Compound & Space group & System & experiment & Theory & V/N [Å³/atom] \\
\hline
trigonal AgF$_6$HfRb & P312 & - & - & PBEsol & 20 \\
tetragonal CGe$_4$Sn & I$\bar{4}$m2 & at p = 3 GPa & - & PBEsol & 20 \\
tetragonal PScTi & P4/nmm & - & - & PBEsol & 16 \\
orthorhombic BiCuLi$_2$ & Cmcm & - & - & PBEsol & 19 \\
orthorhombic Hf$_5$Mg$_2$Zn$_2$Zr$_3$ & Imm2 & - & - & vdW-DF2 & 22 \\
rhombohedral As$_4$CaSr$_7$ & R3m & - & - & PBEsol & 42 \\
tetragonal Al$_2$Co$_2$GaIr & I4/mmm & - & - & PBEsol & 12 \\
monoclinic Ge$_2$SSe$_3$ & Pm & - & - & rVV10 & 23 \\
trigonal LaLi$_3$P$_2$ & P$\bar{3}$m1 & - & - & HSE06 & 18 \\
K2NiF4-type F$_4$MgRb$_2$ & I4/mmm & +1% uniaxial strain parallel to [100] & - & AM05 & 17 \\
tetragonal Ge$_2$NSc$_2$Y$_2$ & I4/mmm & - & - & PBEsol & 19 \\
Pt7Ni & Fm-3m & - & - & rMS-RPBEl & 15 \\
Al5InSbAs5 & Cm & - & - & MACE-MPA-0 (machine-learned potential) & 26 \\
Cu2ScAlSe4 & I-42m & +0.5% biaxial strain in the (001) plane & - & HSE06 & 23 \\
tetragonal Ga$_2$NP & P4/mmm & -2.4% equibiaxial strain in (001) & - & rev-vdW-DF2 & 13 \\
2H-CuO$_2$Sc & P6$_3$/mmc & - & volume 12.78 Å³/atom (11 K, diffraction) & PBEsol+U & 13 \\
rhombohedral Al$_2$GaIn$_2$N$_5$ & R3m & - & - & PET-MAD-S 1.6 (machine-learned potential) & 13 \\
KNaSiF6 & P312 & - & KNaSiF6 (Pnma): volume 13.94 Å³/atom (diffraction) & MS1 & 15 \\
tetragonal As$_2$Rh$_3$ & P$\bar{4}$m2 & - & - & PET-MAD-S 1.6 (machine-learned potential) & 15 \\
In2Ga2AsP3 & R3m & - & - & PET-OMat-S (machine-learned potential) & 25 \\
trigonal AsGaSiTe & P3m1 & - & - & SevenNet-l3i5+D3(BJ) (machine-learned potential) & 26 \\
rhombohedral AlInO$_3$ & R3m & +1.5% uniaxial strain parallel to [11$\bar{2}$0] & - & r2SCAN & 11 \\
orthorhombic Ca$_3$GeO & Imma & - & Ca3GeO (Pm-3m): volume 21.14 Å³/atom (diffraction) & vdW-DF-cx & 21 \\
Cu2InGaW4O16 & C2 & - & - & MACE-MPA-0 (machine-learned potential) & 12 \\